First-principles data

1. tetragonal Sr2Pt3AgSn4 in P-4m2, tetragonal, Ag_Pt^× defect (4-fold site), 30-atom cell, from the pure elements: rev-vdW-DF2 (remark: doubtful: it includes the strain energy of another functional's geometry) formation energy 0.75 eV
2. monoclinic ordered W0.5Mo4.5Ge3 in C2, monoclinic, W_Ge^× defect (next to 9 Mo and 1 W), 32-atom cell, from the pure elements: PET-OMAD-S (machine-learned potential) formation energy 1.27 eV
3. BaTiO3 in C2221, Ca substituting for Ti (site 1 of 2), 1 in 6: MVS (remark: doubtful) total spin magnetic moment of the cell 2.02 μB, largest atomic spin magnetic moment 0.446 μB
4. tetragonal Si7C3 in I-4m2, tetragonal, V_C^× defect (site 2 of 2), 50-atom cell: mBEEF N(E) within ~0.4 eV of E_F 0.137 states/eV per atom
5. orthorhombic TlHgCl3(100) in Pnma, orthorhombic, 9.1 Å film: SevenNet-l3i5 (machine-learned potential) γ_surf 0.11 J/m²
6. VRuGa in I4mm, W substituting for V, 1 in 9: HSE06 hybrid DFT N(E) within ~0.4 eV of E_F 0.356 states/eV per atom
7. tetragonal Ti3W2Zn(110) in P4/mmm, tetragonal, 4.5 Å film: r2SCAN+SOC (remark: doubtful: it includes the strain energy of another functional's geometry) γ_surf 2.39 J/m²
8. hexagonal ScTaN2(11-20) in P63/mmc, hexagonal, 7.6 Å film: r2SCAN meta-GGA WF 3.56 eV
9. rhombohedral Mn3WO6 in R3, rhombohedral: DFT (PBEsol) largest atomic spin magnetic moment 3.989 μB; vs expt.: ordered moment = 4.2 μB (Ni3TeO6-type, for Mn, 5 K, neutron powder diffraction)
10. Zr3CoBi in P21/m, (001) surface, 13.9 Å film: AM05 N(E) within ~0.2 eV of E_F 0.960 states/eV per atom
11. triclinic Be4Sn4P6BiSb in P1, triclinic: optB86b-vdW (remark: doubtful: the gap is so narrow that the bands may be inverted) hole effective mass (harmonic mean over directions) 0.154 m_0
12. Cd4ZnTe5 in I-4, (100) surface, 20.2 Å film: r2SCAN meta-GGA theoretical min. direct gap 1.222 eV; vs expt.: Cd0.8Zn0.2Te (alloy, F-43m): optical gap = 1.57 eV (300 K, transmission cut-on energy, optical transmission)
13. SrCaGe in P31m, Ta substituting for Sr, 1 in 9: optPBE-vdW total spin magnetic moment of the cell 0.926 μB, largest atomic spin magnetic moment 0.107 μB
14. Y2PdGa in P4/mmm, (110) surface, 4.9 Å film: N12 WF 3.06 eV
15. orthorhombic ordered Hg0.75Zn0.25S0.5Se0.5 in Pmm2, orthorhombic, As_Se defect, 1 in 8: r2SCAN meta-GGA substitutional energy 1.47 eV
16. RuPt5Pd4 in P4/mmm, (101) surface, 10.8 Å film: PET-OMAD-S (machine-learned potential) γ_surf 2.14 J/m²